First-principles data

crystal & symmetry & system & theory & remark & result & measured \\
\hline
InSbSeTe$_{2}$ & R3m & - & r2SCAN+rVV10 & - & computed electronic band gap 0.23 eV & - \\
Ge4SSeTe2 & - & sheet & HSE06@PBE & - & computed electronic band gap 1.16 eV & - \\
ZrNbC$_{2}$ & P4/mmm & - & vdW-DF & - & elastic stiffness c13 102.7 GPa; elastic stiffness c33 545.0 GPa; elastic stiffness c44 164.4 GPa; ν$_{VRH}$ 0.203; longitudinal sound velocity v$_{l}$ (polycrystalline) 8.363 km s⁻¹; polycrystalline transverse sound velocity 5.106 km s⁻¹ & - \\
HfTi$_{2}$VO$_{8}$ & P-4m2 & +1.2% biaxial strain in the (001) plane & PBEsol & - & computed electronic band gap 0.00 eV & - \\
LiAgCl2 & Pmn21 & - & SevenNet-0 (machine-learned potential) & without LO-TO splitting & ω$_{max}$(Γ) 325 cm^-1 & - \\
hcp Cd & P63/mmc & at 4.5 GPa & r2SCAN & doubtful: the cell may not be fully relaxed & density of states N(E) averaged over approximately E$_{F}$ ± 0.2 eV 0.261 states/eV per atom; mean Fermi speed 12.00 10⁵ m/s & - \\
ordered Mg$_{0.5}$Cd$_{0.5}$S & P3m1 & at 2 GPa & HSE06 & - & computed smallest direct gap 3.318 eV & - \\
FeCr2O4 & Fd-3m & - & PBEsol & - & ΔH$_{f}$ -1.70 eV per atom & formation enthalpy -1444.7 kJ/mol (chromite, 298 K) \\
Zn$_{3}$InAlO$_{6}$ & R3m & - & revPBE & - & electron effective mass m* 0.19 m₀ & - \\
wurtzite BeO & P6$_{3}$mc & +1.6% biaxial strain in the (10-10) plane & Tersoff (force field) & without LO-TO splitting & ω$_{max}$(Γ) 1172 cm^-1 & unstrained BeO (bromellite, P63mc): highest zone-centre phonon 1097 cm⁻¹ (Raman) \\
SnPtS$_{4}$ & C2/m & - & HSEsol & - & computed electronic band gap 1.27 eV & - \\
Cd$_{3}$HgSe$_{2}$Te$_{2}$ & Pmm2 & -1% biaxial strain in the (001) plane & LDA & - & a 4.380 angstrom; b lattice parameter 4.383 angstrom; lattice parameter c 12.56 angstrom; density 6.547 g/cm^3; mean distance to the closest neighbouring atom 2.678 angstrom; shortest bond length from Te to its first coordination sphere 2.759 angstrom & - \\
Mn$_{23}$B$_{3}$C$_{3}$ & R3m & - & PBE & - & ΔH$_{f}$ -0.15 eV per atom & - \\
Fe3NiN & Pm-3m & - & LDA & - & net spin moment 1.08 μB/atom & saturation moment per atom 1.43 μB (powder) \\
K$_{2}$TaSbO$_{6}$ & P4/mmm & +1% uniaxial strain along [110] & rSCAN & doubtful & orientationally averaged effective hole mass (harmonic average) 1.225 m₀ & - \\
PtAu & P-6m2 & - & PBEsol & - & longitudinal sound velocity v$_{l}$ (polycrystalline) 3.908 km s⁻¹; polycrystalline transverse sound velocity 1.704 km s⁻¹; elastic-constant Debye temperature T$_{D}$ 227.0 K & - \\
ordered Ge$_{0.5}$Si$_{0.5}$O$_{2}$ & C2 & -0.8% biaxial strain in the (001) plane & LDA & - & strain energy E$_{s}$ 0.610 meV per atom; average in-plane stress (σ$_{xx}$ + σ$_{yy}$)/2 (tensile > 0) -0.503 GPa & - \\
VPbS$_{2}$ & P6$_{3}$/mmc & -1% biaxial strain in the (11-20) plane & r2SCAN & - & a 3.256 angstrom; lattice parameter c 17.19 angstrom; density 6.732 g/cm^3; mean distance to the closest neighbouring atom 2.484 angstrom; shortest bond length from Pb to its first coordination sphere 2.884 angstrom; maximum first-shell Pb–neighbour separation r$_{max}$ 3.292 angstrom & - \\
HfSnSi$_{2}$O$_{8}$ & I-4m2 & - & r2SCAN0 & - & computed smallest direct gap 5.487 eV & - \\
Hf$_{3}$Nb$_{2}$Al$_{3}$ & P6$_{3}$/mcm & - & MACE-MPA-0 (machine-learned potential) & - & volume 18.8 Å³/atom & - \\
RbAgO & I4/mmm & -1% biaxial strain in the (100) plane & r2SCAN & doubtful & orientationally averaged effective hole mass (harmonic average) 3.934 m₀ & - \\
AlBN2 & P3m1 & - & PET-MAD-S 1.6 (machine-learned potential) & - & volume 8.2 Å³/atom & - \\
CdHgAsCl & P3m1 & at 1 GPa & PBE & - & volume 30.7 Å³/atom & - \\
HfTaGe2 & P4/mmm & - & TPSS & - & density of states N(E) averaged over approximately E$_{F}$ ± 0.2 eV 0.489 states/eV per atom; mean Fermi speed 5.138 10⁵ m/s & - \\